MgZn4Se5 in R3m by DFT-PBE → density ρ 4.663 g cm⁻³, ⟨d_NN⟩ 2.491 Å, a 4.089 Å, c-axis lattice parameter 50.20 Å, average nearest-neighbor distance at the 4-coordinate Se site 2.507 Å
trigonal ordered Na0.5Li0.5O in P3m1, trigonal by SevenNet-l3i5 (machine-learned potential) → lowest zone-centre optic mode frequency (negative when imaginary) 47.72 cm-1
tetragonal YSc2InN4 in I-4m2, tetragonal, -1% biaxial strain in the (001) plane by PET-OMAD-S+D3(BJ) (machine-learned potential) → E_strain 3.006 meV per atom, average of the two in-plane principal stresses (tension taken as positive) -4.101 GPa
triclinic Cu4FeAs2O10 in P-1, triclinic by PBE+U → volume per atom 12.1 Å³ per atom
trigonal TaWNbP3 in P3m1, trigonal by DFT (LDA) → density ρ 10.23 g cm⁻³, ⟨d_NN⟩ 2.476 Å, a 3.250 Å, c-axis lattice parameter 9.774 Å, average nearest-neighbor distance at the 6-coordinate Nb site 2.501 Å
orthorhombic RuPdPtNi in Pmmm, orthorhombic by DFT-PBEsol → density ρ 14.31 g cm⁻³, ⟨d_NN⟩ 2.662 Å, a 3.763 Å, b lattice parameter 3.766 Å, c-axis lattice parameter 3.777 Å, average nearest-neighbor distance at the 12-coordinate Pd site 2.665 Å
W2MoGe2Si4 in Cm by PET-OMAD-S (machine-learned potential) (remark: without LO-TO splitting) → maximum zone-center phonon frequency (no LO-TO splitting) 414 cm-1
monoclinic Zn4Se2STe in Pm, monoclinic, +1.5% biaxial strain in the (010) plane, other dimensions held by DFT-PBEsol → m_e* 0.10 m0
tetragonal PdFeCo3Ni3 in P4mm, tetragonal by DFT-PBEsol (remark: doubtful: it includes the strain energy of another functional's geometry) → formation energy 0.03 eV atom⁻¹
rhombohedral ScAlO3 in R3c, rhombohedral by DFT-PBEsol → formation energy -3.32 eV atom⁻¹
beta-Sb2Te3 in C2/m by PBE+D3(BJ) → volume per atom 30.8 Å³ per atom [measured: Sb2Te3 (R-3m): volume = 31.97 Å³/atom (302 K, diffraction)]
rhombohedral Ta5C2N3 in R-3m, rhombohedral, at 8 GPa by DFT-PBEsol → a 3.092 Å, c-axis lattice parameter 38.03 Å, density ρ 15.36 g cm⁻³, ⟨d_NN⟩ 2.171 Å, average nearest-neighbor distance at the 6-coordinate Ta site 2.190 Å
orthorhombic Ba2CoVO6 in Pmm2, orthorhombic by DFT-PBEsol → density ρ 6.508 g cm⁻³, ⟨d_NN⟩ 2.020 Å, a 3.820 Å, b lattice parameter 8.064 Å, c-axis lattice parameter 3.980 Å, average nearest-neighbor distance at the 6-coordinate Co site 2.038 Å
o-Ni4B3, -2% biaxial strain in the (001) plane by DFT (r2SCAN) → a 11.61 Å, b lattice parameter 2.920 Å, c-axis lattice parameter 6.648 Å, density ρ 7.878 g cm⁻³, ⟨d_NN⟩ 1.972 Å, min. Ni–1NN distance 1.974 Å [measured: Ni4B3 (Pnma): a = 11.954, b = 2.982, c = 6.568 Å (diffraction, on the paper's own axes); unstrained Ni4B3 (o-Ni4B3, orthorhombic, Pnma): density = 7.55 g/cm³]
trigonal ordered HfS0.5Se1.5 in P3m1, trigonal by PBE+D3(BJ) → elastic stiffness constant C33 45.55 GPa, elastic stiffness constant C44 13.40 GPa, isotropic Poisson ratio (VRH) 0.209
Pb2HfSnO6 in I4/m by DFT-PBE → harmonic average of the effective mass of holes over crystal directions 1.015 m0